Simulation summary

alpha-Co [P6₃/mmc], at 15 GPa
functional: LDA
computed bandgap: 0.0 eV
expt.: Co (P63/mmc) at ambient pressure: band gap 0 eV (a metal, no gap)

hexagonal Ru₃LaSi₂ [P6/mmm], +4.5% biaxial strain in the (0001) plane
functional: PET-MAD-S 1.6 (machine-learned potential)
strain energy: -5.644 meV per atom
mean in-plane stress σ∥ (positive = tensile): -1.721 GPa

H₂MnO₂, two-dimensional (2D) nanosheet, +1% biaxial strain in its plane
functional: PBEsol
net magnetization: 1.0 μB/atom

rhombohedral ordered AgSe₀.₅Te₀.₅ [R3̄m]
functional: PET-OMat-S (machine-learned potential)
V/N: 23 Å³/atom

monoclinic GdSO₄Cl [P2₁/c]
functional: PBE+U
V/N: 15 Å³/atom

hexagonal GaBNP [P6̄m2], on the lattice of AlBNP
functional: PBE+D3
computed bandgap: 0.8 eV

hexagonal CoRu₂Ir [P6̄m2]
functional: MACE-MPA-0 (machine-learned potential)
remark: without LO-TO splitting
highest optical phonon frequency at Γ: 249 cm⁻¹

ordered Bi₂Te₁.₅Se₁.₅, two-dimensional (2D) nanosheet
functional: RPBE
CBM effective mass: 0.10 m_e

AlGaO3 [R3c], -0.5% uniaxial strain along [0001]
functional: MACE-MPA-0+D3(BJ) (machine-learned potential)
V/N: 9 Å³/atom

monoclinic V₃Se₄ [C2/m], no spin
functional: PBEsol
DOS near EF (about ±0.4 eV): 0.838 states/eV per atom
total energy referenced to the ferromagnetically initialised calculation: 45.79 meV per V atom

hexagonal InZr₂Si [P6₃/mmc]
functional: PBEsol
formation enthalpy: -0.5 eV atom⁻¹

trigonal NiMnAsBr [P3m1], at 16 GPa
functional: PBEsol
relative volume variation: -16.04 %

cubic Mg₂Ge, at 0.5 GPa
functional: LDA
V/N: 21 Å³/atom

rhombohedral HgZnSSe [R3m], +1% uniaxial strain along [11-20]
functional: PBEsol
V/N: 24 Å³/atom

rutile TiO₂, -2.4% uniaxial strain along [001]
functional: PBE
remark: doubtful
CBM effective mass: 0.82 m_e
expt.: unstrained TiO2 (anatase, I41/amd): electron mass 1 m_e (smallest effective mass, slightly oxygen-deficient)

tetragonal AlGa₂P₃ [I4̄m2], +1.5% biaxial strain in the (001) plane, other dimensions held
functional: r2SCAN+D4
computed min. direct gap: 1.989 eV

rhombohedral B₅P₃As₂ [R3m], -3% uniaxial strain along [0001]
functional: PBEsol
strain energy: 13.80 meV per atom
uniaxial stress (tension positive): -12.00 GPa

rhombohedral SnCdO₃ [R32]
functional: PBEsol
lattice parameter a: 5.567 Å
lattice parameter c: 14.39 Å
mass density: 7.199 g/cc
average nearest-neighbor distance ⟨dNN⟩: 2.110 Å
minimum first-shell distance around Cd: 2.188 Å
longest center-to-vertex distance in the Cd coordination polyhedron: 2.459 Å
expt.: SnCdO3 (perovskite type, Pnma): density 7.615 g/cm³ (X-ray cell volume)

Re2MoO9 [I4/mmm], I4/mmm order with 56% unlike pairs
functional: PET-OMat-S (machine-learned potential)
V/N: 14 Å³/atom

orthorhombic PtCo₃Fe₂ [Cmmm]
functional: revPBE
DOS near EF (about ±0.2 eV): 0.814 states/eV per atom
spin polarization near EF: -63.55 %
largest local spin magnetic moment μ_spin: 2.758 μB

tetragonal NbBa₂AlO₆ [P4/mmm]
functional: PBEsol
lowest optical phonon frequency at Γ (imaginary shown as negative): 60.77 cm⁻¹

matlockite-type BiOBr, +1.5% uniaxial strain along [100], other dimensions held
functional: optB88-vdW
strain energy: 1.560 meV per atom
uniaxial stress (tension positive): 1.567 GPa

Au2PdSn [P-6m2]
functional: PBEsol
V/N: 20 Å³/atom

AlN [Fm-3m], +0.8% biaxial strain in the (111) plane
functional: PET-MAD-S 1.6 (machine-learned potential)
remark: without LO-TO splitting
highest optical phonon frequency at Γ: 427 cm⁻¹
expt.: AlN (F-43m): highest zone-centre phonon 646 cm⁻¹ (film, infrared spectroscopic ellipsometry)

tetragonal ZrZnCu₂S₄ [I4̄]
functional: PET-OMat-S (machine-learned potential)
remark: without LO-TO splitting
highest optical phonon frequency at Γ: 356 cm⁻¹

1T-HfSe₂
functional: HSE06
computed min. direct gap: 2.147 eV
expt.: smallest direct gap 2.02 eV (1T, reflectivity)

trigonal Si₃Ge₂Sn [P3m1]
functional: PBE
V/N: 24 Å³/atom

monoclinic PtSnS₂Te₂ [P2/m]
functional: PBEsol
V/N: 24 Å³/atom

orthorhombic ordered NiP₀.₅As₀.₅ [Amm2], -1.5% biaxial strain in the (001) plane, other dimensions held
functional: PBEsol
average nearest-neighbor distance ⟨dNN⟩: 2.302 Å
minimum first-shell distance around P: 2.251 Å
longest center-to-vertex distance in the P coordination polyhedron: 2.347 Å

orthorhombic ordered Zr₀.₅Ti₄.₅Ge₃ [Amm2], at 9 GPa
functional: PBE
V/N: 16 Å³/atom

monoclinic ordered AlP₀.₂₅As₀.₇₅ [Pm]
functional: GFN1-xTB (tight binding)
bulk modulus B0: 68 GPa

rhombohedral HfMg [R3̄m]
functional: r²SCAN
DOS near EF (about ±0.2 eV): 0.580 states/eV per atom
mean magnitude of the group velocity on the Fermi surface: 3.967 10⁵ m/s